Calculated properties

ThU3S4 [Pm-3m]; r²SCAN; maximum local moment m_max 2.43 μ_B; saturation magnetic polarisation Js 0.00 T; magnitude of the spin polarisation P at the Fermi energy 0.0 %; lowest energy among non-FM spin configurations, referenced to FM -10 meV per magnetic atom
SnReF8 [P4/mmm]; HSE06; maximum local moment m_max 1.38 μ_B; saturation magnetic polarisation Js 0.00 T; lowest energy among non-FM spin configurations, referenced to FM -106 meV per magnetic atom
MnVN2 [Cmcm]; r²SCAN; volume 8.9 Å³/atom
K4Al3Si3O12Cl [P-43n]; r²SCAN; calculated minimum vertical gap between the valence and conduction bands 5.19 eV
V2O3F [Imma]; r²SCAN+U; formation enthalpy -2.67 eV atom⁻¹
AgCrO3 [C2/c]; r²SCAN+U; maximum local moment m_max 0.88 μ_B; saturation magnetic polarisation Js 0.17 T; lowest energy among non-FM spin configurations, referenced to FM 4 meV per magnetic atom
TeO2 (tellurium dioxide) [Fdd2]; r²SCAN; volume 16.0 Å³/atom [expt.: TeO2 (P41212): volume = 14.66 Å³/atom (diffraction)]
Ba2CaUO6 [Fm-3m]; r²SCAN+U; formation enthalpy -3.46 eV atom⁻¹ [expt.: Ba2CaUO6 (perovskite type): formation enthalpy = -3.4159 eV/atom (298.15 K, solution calorimetry)]